DFT results

With r2SCAN, we obtain for the (010) surface of Cd3SSe2 (Imm2) (19.1 Å film) (remark: doubtful: it includes the strain energy of another functional's geometry) a surface energy of 0.36 J/m2.
Experimentally, Ni2Si (Pnma) has a work function of 4.9 eV. Calculations on a (100) slab of orthorhombic dinickel silicide (7.4 Å thin film) with PBE yield a work function of 4.74 eV.
With PBEsol, we obtain for a (110) slab of B32 lithium aluminide (11.2 Å thin film) a surface energy of 0.82 J/m2.
Calculations on a (010) slab of monoclinic MoW2N3 (Cm) (4.3 Å thin film) with PBE yield a mean distance to the nearest neighbour of 2.092 Å, a distance between the film's outermost nuclei of 2.724 Å and a shortest distance between two atoms of 2.052 Å.
With PBE, we obtain for the (110) surface of CaAl2C2 (P2/m) (7.5 Å film) a work function of 3.59 eV.
Calculations on Ti2Co3Al3 (R3m) with PBEsol yield a density of states within about 0.2 eV of the Fermi level of 1.073 states/eV per atom, a spin polarisation near the Fermi level of -32.92 % and a largest spin moment on one atom of 1.889 μB.
Calculations on a neutral missing P atom (site 3 of 6) in trigonal AlIn5P6 (P3m1) (36-atom simulation cell) with PBE yield a calculated gap between filled and empty levels of 0.000 eV.
In the lab, ScS (Fm-3m) shows a volume of 17.23 Å³/atom (diffraction). Calculations on B1 scandium monosulphide with LDA yield a volume of 16.7 Å³/atom.
Calculations on Ca4Si5Ge3 (R3m) with PET-OMat-S (machine-learned potential) yield a formation energy of -0.41 eV/atom.
In the lab, Ag (Fm-3m) shows a work function of 4.26 eV (pure bulk). With r2SCAN, we obtain for a (0001) slab of hcp metallic silver (P63/mmc) (12.0 Å thin film) a work function of 4.39 eV.
With PET-OMat-S (machine-learned potential), we obtain for monoclinic NbW2TaC3 (Cm) a volume of 11.9 Å³/atom.
With PBEsol, we obtain for a neutral Ga interstitial in GaAlP2 (P-4m2) (32-atom cell, from the pure elements) (remark: doubtful: it includes the strain energy of another functional's geometry) a formation energy of 3.38 eV.
Calculations on a (001) slab of monoclinic ordered Hf0.5Zr0.5O2 (P21) (15.7 Å thin film) with PBEsol yield a surface energy of 2.61 J/m2.
With r²SCAN+rVV10, we obtain for Sb at the Mg position in B1 magnesium monoxide (1 of 16 replaced) a net spin moment of the cell of 1 μB and a largest spin moment on one atom of 0.244 μB.
With PET-OMAD-S (machine-learned potential), we obtain for LiCuPb (P63/mmc) a formation energy of -0.10 eV/atom.
With PBE+D3(BJ), we obtain for a nanosheet of rhombohedral TiSeTe (R3m) (1L nanosheet) a mean distance to the nearest neighbour of 2.630 Å, a height between the outermost atoms of 3.405 Å and a lattice constant a of 3.562 Å.
Calculations on Zn4S3Se (Pm) with PBE yield a lattice constant a of 6.393 Å, a lattice constant b of 3.897 Å, a lattice constant c of 6.750 Å and a β of the conventional cell of 90.02 °.
With LDA, we obtain for a sheet of Sc2Ge2S5 (P-3m1) (2 layers) an ionization energy of 6.29 eV.
In experiments on the (110) surface of Cu (Fm-3m), the work function is 4.5 eV (single crystal, (110) face, angle-resolved photoemission). Calculations on the (110) surface of Cu (Fm-3m) (5.1 Å film) with PBE yield a work function of 4.24 eV.
Calculations on a neutral Fe-on-Ni antisite defect in monoclinic NiCoFe2B4 (Pm) (pure-element reservoirs, 32-atom supercell) with PBE yield a formation energy of -0.04 eV.
With PBE, we obtain for tetragonal SnTiHf4Si2O16 (P-4m2) a hole mass (harmonic mean over directions) of 3.900 m_e and an energy of mixing from Hf2SnSiO8 and Hf2TiSiO8 in the I-4m2 structure of 2.700 meV/atom.
With PBEsol, we obtain for a neutral B-on-S antisite (site 1 of 4) in BaB2S4 (Cc) (28-atom cell) a mean outward shift of the defect site's first shell of neighbours of -0.096 Å and a largest shift of a host atom of 0.890 Å.
Measurements on In0.5Ga0.5N (alloy, wurtzite, P63mc) find a band gap of 1.75 eV (film, 295 K, optical absorption). With HSE06@PBE, we obtain for the (11-20) surface of InGaN2 (P3m1) (5.0 Å film) a calculated band gap of 1.59 eV.
Calculations on trigonal MoHfC (P3m1) with MACE-MPA-0 (machine-learned potential) (remark: without LO-TO splitting) yield a highest zone-center phonon frequency of 476 cm-1.